Calculated properties

We ran HSE06@PBE on ordered In₀.₅Ga₀.₅P (P3m1) and found that its calculated VBM–CBM gap is 1.46 eV. As measured, In0.5Ga0.5P (phase not stated) has a band gap of 1.83 eV (p-type).
We ran PET-OMat-S (machine-learned potential) on NbSnBi (Cc) and found that its E_form is -0.04 eV atom⁻¹.
When L12 Ni₃Si (fixed Ni₃Ge cell) is calculated with DFT-r2SCAN, the lowest zone-centre optic mode frequency (negative when imaginary) is 186.1 cm^-1.
We ran DFT (LDA) on Pb2Sn2Se3S (I4/mmm) and found that its mean atomic volume is 25.9 Å³ per atom.
When Si₂CN₄ (Aea2) (+2% biaxial strain parallel to (001)) is calculated with DFT-PBEsol (remark: doubtful), the hole effective mass (harmonic mean over directions) is 1.732 m_e.
We ran DFT-PBE on ordered Ba₀.₅Ca₀.₅TiO₃ (P6̄m2) and found that its effective mass of electrons is 0.86 m_e.
We ran PET-OMat-S (machine-learned potential) on NaAuTe (P6₃/mmc) and found that its mean atomic volume is 27.9 Å³ per atom. Measurements on NaAuTe (P63/mmc) find a volume of 25.54 Å³/atom (diffraction).
We ran AM05 on Sr₂CaTi₃O₉ (P4/mmm) (at 6 GPa) and found that its effective mass of electrons is 0.51 m_e.
We ran DFT-PBEsol on w-BN (P6₃mc) (+1.5% (101̄0) biaxial strain, out-of-plane dimension fixed) (remark: without LO-TO splitting) and found that its highest Γ-point phonon frequency is 1095 cm^-1. In experiments on unstrained BN (hexagonal, P63/mmc), the highest zone-centre phonon is 1370 cm⁻¹ (Lorentz oscillator parameters from literature infrared data).
When Ba₃Mn₂O₈ (R3̄m) is calculated with r2SCAN+rVV10 (remark: doubtful), the hole effective mass (harmonic mean over directions) is 4.080 m_e.
We ran rigid-ion Morse (force field) on anatase-type SnO2 (I41/amd) (-1.2% biaxial strain in the (001) plane) and found that its E_strained − E_unstrained is 4.437 meV atom⁻¹ and its average in-plane normal stress (+ tensile, − compressive) is -4.525 GPa.
When Rb4CdNi3F12 (R-3m) is calculated with PBE+U, the mean atomic volume is 16.3 Å³ per atom.
When ordered AlP₀.₇₅As₀.₂₅ (Cm) is calculated with MACE-MPA-0 (machine-learned potential), the E_form is -0.60 eV atom⁻¹.
When ReWS₂Se₂ (P3m1) (at 1.5 GPa) is calculated with PBE+D3(BJ), the mean atomic volume is 17.8 Å³ per atom.
We ran DFT-PBE on hcp Co (-0.8% biaxial strain parallel to (0001)) and found that its lowest zone-centre optic mode frequency (negative when imaginary) is 151.0 cm^-1.
When hexagonal diamond Si (P63/mmc) (+2.4% uniaxial strain along [0001]) is calculated with rSCAN, the mean atomic volume is 20.5 Å³ per atom. In the lab, unstrained Si (Fd-3m) shows a volume of 20.02 Å³/atom (300 K, diffraction).
When rhabdophane-type CePO₄ is calculated with PBE0, the magnetic moment per atom is 0.17 μ_B/atom.
We ran DFT-r2SCAN on MnFeNi (P3m1) (remark: doubtful: it includes the strain energy of another functional's geometry) and found that its E_form is 0.45 eV atom⁻¹.
When a freestanding sheet of Bi₂Te₃ is calculated with SCAN, the E_vac − E_CBM is 4.32 eV.
When ordered InTe₀.₅Se₀.₅ (P6₃mc) is calculated with DFT (LDA), the E_form is -0.37 eV atom⁻¹.
When HgZnTe2 (P63mc) is calculated with DFT-PBE (remark: doubtful), the Hill-averaged shear modulus G_H is 14.70 GPa, the Young's modulus E in the Hill approximation is 39.00 GPa, the stiffness matrix element C11 is 55.57 GPa, the stiffness matrix element C12 is 31.34 GPa, the stiffness matrix element C13 is 23.09 GPa and the stiffness matrix element C33 is 72.10 GPa.
We ran DFT (LDA) on ordered Hf₀.₇₅Zr₀.₂₅O₂ (C2/m) (-1% biaxial strain parallel to (001)) and found that its unit-cell edge length a is 9.482 angstrom, its cell parameter along the b axis is 6.319 angstrom, its c is 4.852 angstrom, its D_calc is 8.622 g cm⁻³, its mean nearest-neighbor separation is 2.061 angstrom and its shortest center-to-vertex distance in the O coordination polyhedron is 2.059 angstrom.
We ran DFT-PBE on MgNiO₂ (R3̄m) and found that its E_form is -1.67 eV atom⁻¹.
We ran DFT-PBEsol on a sheet of SnGeO4 (+1.6% uniaxial strain along a shortest lattice vector) and found that its lateral strain ε_lat (in-plane) is -0.429 %.